Simulation summary

[r2SCAN+U, for its lowest face] Mn13Al4Ge2Sb2O28 (space group C2/m): surface energy = 0.39 J/m², ionisation energy of the face = 5.34 eV
[HSEsol] Y3CuSiS7 (space group P63): calculated band gap = 2.59 eV
[HSEsol] Cu16Zn7CrSn8S32 (space group C2): density = 4.65 g/cm³, energy above competing phases = 15 meV/atom
[r2SCANh] rock-salt magnesium selenide (space group Fm-3m): formation energy = -1.50 eV per atom [experimental value: formation enthalpy = -293 kJ/mol, or -1.52 eV/atom (powder, tabulated experimental enthalpy)]
[r²SCAN] BaAg2GeS4 (space group I-42m), neutral Ag vacancy: change of the net moment by a vacancy = 0.00 μB
[r²SCAN] double perovskite Sr2CaWO6 (space group P21/c), neutral O vacancy: change of the net moment by a vacancy = 0.00 μB
[r²SCAN] Zr7N8 (space group P-1), isolated In solute atom: heat of solution of In on Zr's site = 1.94 eV, heat of solution of In on Zr's site at saturation = 1.94 eV, change of volume by one atom of In on Zr's site = 1.7 Å³
[r2SCAN+rVV10] Hg2CdZnS4 (space group I-42m), (001) surface: ionization potential = 5.88 eV
[r²SCAN] Pb2MgReO6 (space group Fm-3m): shear modulus = 66 GPa, Young's modulus = 171 GPa
[r2SCAN+rVV10] CdSnGeAsP (space group P1): volume = 23.8 Å³ per atom
[r²SCAN] MgIrO4 (space group P21/c): elongation of the equilibrium shape = 1.5, flatness of the equilibrium shape = 1.022, share of the equilibrium shape on its main form of face = 55 %, mean surface energy of the equilibrium shape = 1.22 J/m², formation energy of a 5 nm particle = -1.344 eV per atom, sphericity of the equilibrium shape = 0.88
[r²SCAN] Te2SeO7 (space group Pmn21): density = 4.73 g/cm³, energy above competing phases = 23 meV/atom, cohesive energy = 3.58 eV/atom [experimental value: density = 4.85 g/cm³ (X-ray diffraction)]
[HSE] magnetoplumbite-type strontium hexaaluminate: calculated least direct gap = 6.55 eV [experimental value: band gap = 7.6 eV (magnetoplumbite, approximate)]
[GGA-PBEsol] (312)-oriented Hf2Al surface (space group I4/mcm): surface energy = 2.01 J/m²
[r2SCAN+rVV10] Th3NbC4 (space group Pm-3m): shear modulus = 96 GPa, Young's modulus = 240 GPa
[HSE] monoclinic wolframite scandium niobate: calculated least direct gap = 5.20 eV, calculated band gap with spin-orbit coupling = 5.14 eV [experimental value: band gap = 4.8 eV (monoclinic wolframite-type, powder, UV-vis diffuse reflectance)]
[r²SCAN] Zr2GaSb3 (space group P-4m2), (111) surface: surface energy = 1.07 J/m²
[r²SCAN] C15 ZrMo2 (space group Fd-3m), (111) surface: work function = 3.09 eV
[r²SCAN] (001)-oriented BaZn2O3 surface (space group Cmcm): ionization potential = 4.97 eV
[r²SCAN] La8TiIr24Ga15 (space group Cmm2): formation energy = -0.76 eV per atom
[HSE] Be2SnSiAs4 (space group I-4): calculated least direct gap = 1.69 eV
[r2SCANh] Rb2TaNiSe4 (space group Fddd) (remark: the magnetic order is undecided): largest atomic moment = 0.95 μB, magnetisation = 0.05 T, lead of parallel spins over the best other order = 0.0 meV per magnetic atom
[r2SCAN+rVV10] AgZnGaTe3 (space group Cc): shear modulus = 19 GPa, Young's modulus = 51 GPa
[RPBE] (110)-oriented Co3Al surface (space group Fm-3m): adsorption energy of O by RPBE = -0.26 eV, adsorption energy of N by RPBE = -0.27 eV, adsorption energy of N less that of O by RPBE = -0.018 eV